Simulation summary

r2SCAN+rVV10 run on Hf3Te2Se4 [P31m] finished: bulk modulus = 31 GPa
r2SCAN+rVV10 run on B1 PbTe (remark: without LO-TO splitting) finished: highest zone-center phonon frequency = 32 cm⁻¹ [measured: highest zone-centre phonon = 25.81 cm⁻¹ (rocksalt, single crystal, 100 K, inelastic neutron scattering)]
DFT (r2SCAN) run on Sc7O2N5 [R-3m] finished: least plasma energy over polarisations = 2.70 eV, ratio of the second-greatest to the greatest of the three principal plasma energies = 1, share of sunlight that a flat surface absorbs = 47 %, transmittance of daylight through a film 10 nm thick = 93 %, plasmonic quality −ε1/ε2 at 633 nm = 0.73, reflectance at 633 nm = 34 %
DFT (r2SCAN) run on ZnAl4 [R-3m] finished: volume = 15.7 Å³ per atom
r2SCAN, without spin-orbit coupling, over all directions run on Tl2Pd3PtSe6 [R-3m] finished: mean electron effective mass = 0.43 electron masses
hybrid DFT (HSE06) run on Li3BaSrNbN4 [Cc] finished: volume = 14.9 Å³ per atom
DFT (r2SCAN) run on ScTiAu4 (110) surface [P4/mmm] finished: surface energy = 1.25 J/m²
DFT (r2SCAN) run on HfBe2 [P6/mmm] finished: density = 8.33 g/cm³, energy above competing phases = 3 meV/atom, cohesive energy = 4.85 eV/atom, states at Fermi level = 0.49 per eV per atom [measured: density = 8.322 g/cm³ (X-ray density)]